DFT results

La₄Ni₆Au₂SiGe₇ (space group No. 121), -1% (001) biaxial strain; r2SCAN; lattice parameter a 5.936 Å; unit cell dimension c 20.01 Å; crystal density 8.659 g/cc; ⟨dNN⟩ 2.576 Å; shortest Au–X distance (X in the first shell) 2.548 Å; longest Au bond length in the first coordination shell 2.549 Å
Ca₂LaNaSe₄ (space group No. 65), cell parameters taken from Ca₂LaAgSe₄; HSE06; ⟨dNN⟩ 2.976 Å; mean Na-site bond distance (CN = 6) 2.997 Å
AlSiO₃ (space group No. 162), under uniaxial strain of +2% in the [11̄00] direction, other dimensions fixed; r2SCAN (remark: doubtful); electron effective mass m* 1.18 mₑ
antifluorite lithium sulfide (space group No. 225); optB88-vdW; isotropic Poisson ratio (VRH) 0.181; polycrystalline longitudinal sound velocity 7.265 km/s; speed of sound (shear waves, polycrystal) 4.535 km/s; Debye temperature ΘD from the average sound velocity 596.9 K
krypton (space group No. 225); r2SCAN+D3(BJ); electron effective mass m* 0.47 mₑ [experimental value: Kr (solid, Fm-3m): electron mass = 0.5 m_e (from Wannier series of methyl iodide impurity, impurity absorption spectra)]
Mg₂ZrPbO₆ (space group No. 146), under biaxial strain of +3% in the (0001) plane, other dimensions fixed; r2SCAN (remark: doubtful); hole effective mass mh* harmonically averaged over directions 2.362 mₑ
Ni₁₂AlP₃ (space group No. 123), +1.6% (100) biaxial strain; r2SCAN; D(E) averaged from about 0.4 eV below to about 0.4 eV above EF 0.751 states/eV per atom; E_strain 4.717 meV atom⁻¹; average of the two in-plane principal stresses (tension taken as positive) 4.261 GPa
YCu₂GeP (space group No. 107); PBEsol; formation energy from the elements -0.6 eV per atom
LaPdAl (space group No. 187); HSE06; D(E) averaged from about 0.2 eV below to about 0.2 eV above EF 0.645 states/eV per atom; mean Fermi speed 5.248 10⁵ m/s
Fe2PtNi3 (space group P4/mmm), -2.4% biaxial strain in the (001) plane; TM; D(E) averaged from about 0.2 eV below to about 0.2 eV above EF 0.899 states/eV per atom; spin polarization near the Fermi level -51.31 %; largest local magnetic moment (spin contribution) 2.687 μB
Na4GaCl5 (space group C2/m), +2% biaxial strain in the (001) plane, other dimensions held; HSE06; calculated bandgap energy 4.7 eV
V₃B₄ (space group No. 71), shear strain of +4.5% between the [001] and [010] directions; PET-MAD-S 1.6 (machine-learned potential); E_strain 12.06 meV atom⁻¹; shearing stress (τ) 10.29 GPa
RuFeP₄ (space group No. 10), +2% (001) biaxial strain; r2SCAN; average volume per atom 14 Å³ per atom
VPdAu (space group No. 47), uniaxial [001] strain of -2%; r2SCAN; longest Pd bond length in the first coordination shell 2.808 Å; ⟨ε⊥⟩ 0.660 %
CaSnCl6 (space group P312); PBEsol; elastic constant C33 44.68 GPa; elastic constant C44 16.75 GPa; isotropic Poisson ratio (VRH) 0.296; polycrystalline longitudinal sound velocity 3.668 km/s; speed of sound (shear waves, polycrystal) 1.975 km/s; Debye temperature ΘD from the average sound velocity 221.9 K
YSn3 (space group Cmcm), at 2 GPa; PBEsol; Debye temperature ΘD from the average sound velocity 261.0 K [experimental value: YSn3 (Pm-3m) at ambient pressure: Debye temperature = 210 K (calorimetric)]
Mn₄Ru₈SbAs₃ (space group No. 221), uniaxial [001] strain of -2.25%; PBEsol; crystal density 10.58 g/cc; ⟨dNN⟩ 2.568 Å; shortest Ru–X distance (X in the first shell) 2.538 Å; longest Ru bond length in the first coordination shell 3.104 Å; ⟨ε⊥⟩ 0.787 %
TiPtS₂Se₂ (space group No. 164), -1.5% (112̄0) biaxial strain; optB88-vdW; E_strain 2.688 meV atom⁻¹; average of the two in-plane principal stresses (tension taken as positive) -1.395 GPa
ruthenium dioxide (space group No. 136), -3% (001) biaxial strain; r2SCAN; calculated bandgap energy 0.0 eV [experimental value: unstrained RuO2 (P42/mnm): band gap = 0 eV (a metal, no gap)]
Rh₃Cu₂Ag₂ (space group No. 38); LDA (remark: doubtful: it includes the strain energy of another functional's geometry); ΔE relative to the Cmcm configuration -13.64 meV atom⁻¹
Sr2FeZnO6 (space group Fm-3m), at 9 GPa; MACE-MPA-0 (machine-learned potential); average volume per atom 11 Å³ per atom
MgCdY₆Al₄ (space group No. 123); LDA; D(E) averaged from about 0.4 eV below to about 0.4 eV above EF 0.599 states/eV per atom
molybdenum diphosphide (space group No. 36); r2SCAN; crystal density 5.923 g/cc; ⟨dNN⟩ 2.268 Å; lattice parameter a 3.162 Å; length of lattice vector b 11.20 Å; unit cell dimension c 5.000 Å; minimum distance from Mo to any other atom 2.482 Å [experimental value: a = 3.13, b = 11.12 Å (single crystal, single-crystal X-ray diffraction, on the paper's own axes)]
β-ditantalum nitride, +0.75% (0001) biaxial strain; HSE06; calculated bandgap energy 0.0 eV [experimental value: unstrained Ta2N (hexagonal, P63/mmc): band gap = 0 eV (metallic, no gap)]
NiAg₄Al₅ (space group No. 156), -2% (0001) biaxial strain; v2-sregTM; D(E) averaged from about 0.2 eV below to about 0.2 eV above EF 0.368 states/eV per atom
ZnAl₂SnO₆ (space group No. 146), ordered R3 structure with 100% unlike-atom pairs; HSE06; average volume per atom 10 Å³ per atom
Y₃Pd₂Al₇ (space group No. 166), under uniaxial strain of +2% in the [0001] direction, other dimensions fixed; MACE-MPA-0 (machine-learned potential); E_strain 3.714 meV atom⁻¹; tension-positive uniaxial stress 3.033 GPa
Sr₂Ca₃Pt₂ (space group No. 12); PBEsol; Debye temperature ΘD from the average sound velocity 185.1 K
SnTa₃Se₆Te₂ (space group No. 156), at 4.5 GPa; r2SCAN+rVV10; average volume per atom 22 Å³ per atom
SnZrTi2O8 (space group P422); PBEsol; photon energy at which the absorption coefficient reaches 10 μm⁻¹ 3.412 eV; reflectance at 589 nm 22.06 %; refractive index at a wavelength of 589 nm 2.764; 589 nm extinction coefficient 0.132; refractive index at a wavelength of 193 nm 2.320; 193 nm extinction coefficient 1.941
V5WRu4 (space group P4/mmm); r2SCAN+rVV10; D(E) averaged from about 0.2 eV below to about 0.2 eV above EF 1.146 states/eV per atom
Sc₂TiAs₃ (space group No. 164); PBEsol+DMFT; maximum long-time d-shell magnetic moment in the paramagnetic phase 0.198 μB; largest unscreened (instantaneous) d-shell local moment 1.554 μB; quasiparticle mass enhancement 1.208